Computed values

Calculations on hexagonal RbI (P6_3/mmc, No. 194) with HSE06 yield a theoretical E_gap of 4.85 eV. As measured, RbI (Fm-3m) has a band gap of 6.2 eV (at an uncertain temperature).

With HSE06, we obtain for K3Na3O2S (Cm) a theoretical E_gap of 2.31 eV.